In4PdNi in P4/mmm
functional: r2SCAN
enthalpy of formation: -0.33 eV atom⁻¹

InGaPAs in P3m1
functional: r2SCAN
remark: without LO-TO splitting
top zone-centre optical mode: 362 cm^-1

AlZrB4 in Pmmm, 1 + 1 superlattice
functional: optB86b-vdW
enthalpy of formation: -0.48 eV atom⁻¹

Ca3W2P6 in I4/mmm
functional: HSE06
enthalpy of formation: -0.51 eV atom⁻¹

ZnCd2MgSO3 in Pm
functional: HLE16
calculated direct band gap: 2.237 eV

Be2STe in I-42d, +2.4% biaxial strain in the (001) plane
functional: r2SCAN
strain perpendicular to the (001) plane: -1.904 %

AlGaCu2O4 in P-3m1, at 8 GPa
functional: HSE06
calculated direct band gap: 3.850 eV

HfLaAs in P4/nmm
functional: MS-PBEl
average volume per atom: 24.2 A^3/atom

In4AsPSb2 in Cm
functional: SevenNet-l3i5 (machine-learned potential)
average volume per atom: 32.1 A^3/atom

Zr4Sn3HfP2 in Fmmm
functional: HSE06
enthalpy of formation: 0.17 eV atom⁻¹

Sn2Ag in I4/mcm
functional: MS1
average volume per atom: 23.1 A^3/atom

Sc5AgS8 in F-43m
functional: optB86b-vdW
electron effective mass: 0.66 m_0

GaIn in P4/mmm
functional: r2SCAN
enthalpy of formation: 0.11 eV atom⁻¹

ZnBaTe2O7 in Ama2, -3% biaxial strain in the (001) plane, other dimensions held
functional: PBEsol
calculated direct band gap: 1.905 eV

chalcopyrite AlAgS2
functional: PBEsol on HSE06 bands+SOC
μn (directional avg., T = 300 K): 329.5 cm²/(V s)
basal-plane electron mobility at 300 K: 326.8 cm²/(V s)
c-axis electron mobility μn (300 K): 334.8 cm²/(V s)

Zn2Mg2S3Te in Cmmm, on the lattice of Mg2Cd2S3Te
functional: PBEsol
remark: without LO-TO splitting
top zone-centre optical mode: 257 cm^-1

NbP in Cmcm
functional: HSEsol
N(E) within ~0.2 eV of EF: 0.391 states/eV per atom
mean magnitude of the group velocity on the Fermi surface: 5.062 10⁵ m/s

ZnV6Sb in Pm-3
functional: r2SCAN+SOC
average volume per atom: 14.1 A^3/atom

Zr3B4 in Immm
functional: HSE06
average volume per atom: 12.0 A^3/atom

NiCoNbSi2 in I-4m2
functional: HSE12
N(E) within ~0.2 eV of EF: 0.131 states/eV per atom
spin polarization near the Fermi level: -14.68 %
highest spin moment of any atom: 1.584 μB

Sc4HfTiIr6 in C2/m, -0.5% biaxial strain in the (100) plane
functional: r2SCAN
average volume per atom: 16.4 A^3/atom

Cu2SiS3 in Imm2
functional: DD-PBE0
calculated E_gap: 1.08 eV
experimental value: Cu2SiS3 (Cc): band gap 2.56 eV (powder)

B3GaP4 in P3m1
functional: WC
remark: doubtful: it includes the strain energy of another functional's geometry
enthalpy of formation: -0.21 eV atom⁻¹

RbCsH2S2 in Pm, +1.5% biaxial strain in the (100) plane, other dimensions held
functional: HSE06
frequency of the lowest Γ-point optical mode (negative values denote imaginary frequencies): 33.09 cm^-1

PtCo2Cu3 in P-6m2
functional: AM05
net spin moment: 0.60 Bohr magnetons per atom

Sn4SSe2Te in P4mm
functional: PBEsol
frequency of the lowest Γ-point optical mode (negative values denote imaginary frequencies): -70.26 cm^-1

ZrSe2 in R-3m, at 3 GPa
functional: HSE06+D3(BJ)
calculated direct band gap: 1.649 eV
experimental value: ZrSe2 (P-3m1) at ambient pressure: smallest direct gap 1.61 eV

lithium niobate-type FeTiO3
functional: PBEsol
average volume per atom: 10.0 A^3/atom
experimental value: FeTiO3 (R-3): volume 10.53 Å³/atom (diffraction)

Al2MgSeSTe2 in P1
functional: r2SCAN
calculated density: 3.726 g/cm^3
average nearest-neighbor distance: 2.423 Å
lattice parameter a: 5.893 Å
b: 6.116 Å
length of lattice vector c: 6.881 Å
⟨dNN⟩ (Al site, 4-fold coordination): 2.480 Å

CaSr3H8 in I4/mmm
functional: PBEsol
calculated direct band gap: 0.342 eV

Mg2PbHg3Se3Te3 in Cm
functional: HSE06
calculated E_gap: 1.25 eV

Al2GaNiAg2Ti3 in Amm2
functional: r2SCAN
calculated density: 6.431 g/cm^3
average nearest-neighbor distance: 2.588 Å
lattice parameter a: 3.033 Å
b: 12.61 Å
length of lattice vector c: 7.313 Å
⟨dNN⟩ (Ag site, 11-fold coordination): 2.802 Å